YCrPt$_{6}$ in #123 | LDA | second-order elastic constant C$_{13}$ 191.3 GPa | second-order elastic constant C$_{33}$ 334.4 GPa | second-order elastic constant C$_{44}$ 108.2 GPa | highest spin moment of any atom 2.439 μ_B | orbital magnetic moment of the most magnetic element 0.146 μ_B | ν$_{VRH}$ 0.336
sulfur in #15, applied [010]–[001] shear of +3% | TM | hole effective mass (harmonic mean over directions) 0.621 m0
In$_{2}$CS in #122, +1.5% uniaxial strain parallel to [110] | HSE06 | V/N 21 Å³ per atom
barium zirconate in #140, applied [100]–[001] shear of +2.25% | GW (G0W0@r²SCAN) | calculated E$_{g}$ 4.9 eV; vs measured: unstrained BaZrO3 (perovskite, Pm-3m): band gap = 5.0 eV (powder, optical spectroscopy)
L21 MnFe$_{2}$Si, ε$_{biax}$ = +3% in the (001) plane | HSE06 | calculated E$_{g}$ 0.0 eV
NdAgSeTe in #166 | MACE-MPA-0+D3(BJ) (machine-learned potential) | second-order elastic constant C$_{11}$ 72.05 GPa | second-order elastic constant C$_{12}$ 53.49 GPa | second-order elastic constant C$_{13}$ 41.25 GPa | second-order elastic constant C$_{33}$ 64.54 GPa | second-order elastic constant C$_{44}$ -44.84 GPa
ZrCoSi in #62, ε$_{biax}$ = -3% in the (100) plane | HSE06 | average DOS within approximately ±0.4 eV of the Fermi level 0.446 states/eV per atom | total energy per atom referenced to zero strain 32.05 meV atom⁻¹ | mean in-plane stress (negative in compression) -12.30 GPa
Cu$_{2}$Ga$_{4}$S$_{6}$IBr in #1, under 3 GPa | PBEsol (remark: doubtful) | hole effective mass (harmonic mean over directions) 0.499 m0
Au2ZnGeS4 in Pmn21 | HSE06 | density 6.073 g/cm3 | mean NN distance 2.272 Å | unit-cell parameter a 7.543 Å | lattice parameter b 7.371 Å | c-axis length 6.493 Å | mean distance between the gold site and the 4 closest atoms 2.619 Å
Fr2PdF6 in Fm-3m | r2SCAN | V/N 21 Å³ per atom
LuZnGe in P63/mmc, on the lattice of LaZnGe | PBEsol | mean NN distance 2.716 Å | mean distance between the lutetium site and the 12 closest atoms 3.262 Å
CoRh2Se2S2 in Imma | r2SCAN | average DOS within approximately ±0.4 eV of the Fermi level 0.621 states/eV per atom